Formula, Symmetry, Case, Theory, Remark, Theoretical smallest direct gap [eV], experiment
KAlO2, Pna21, on the lattice of AgAlO2, r2SCAN+D3(BJ), -, 5.233, -
Al₂BP₃, #156, uniaxial strain ε = +3% along [0001], LDA, -, 1.363, -
NaTlZnS₂, #12, -, HSE06, -, 2.422, -
Sc₂InAlN₄, #65, "(100) plane strained biaxially by -3%, remaining dimensions unchanged", r2SCAN0, -, 2.900, -
LiSrIrH6, F-43m, -, TPSS, -, 3.625, -
orthorhombic indium orthovanadate, -, uniaxial strain ε = -1.6% along [100], HSE06, -, 4.748, -
Na₃Hg₂In₃Te₈, #81, -, SCAN+rVV10, -, 0.650, -
InGa₃As₂Sb₂, #38, pressure: 8 GPa, B3LYP+SOC, "doubtful: the k-mesh, or the interpolation on it, may be too coarse", 0.552, -
Al₅P₄As, #119, pressure: 1 GPa, DD-RSH-CAM, -, 2.515, -
BeHgZnS₃, #44, -, HSE06, -, 2.375, -
HfSnO4, C2/m, -, HSE06+D3(BJ), -, 4.236, -
NiAs-type magnesium telluride, #194, "biaxial ε∥ = -1.5%, (112̄0) plane", HISS+SOC, -, 2.956, unstrained MgTe (F-43m): band gap 3.6 eV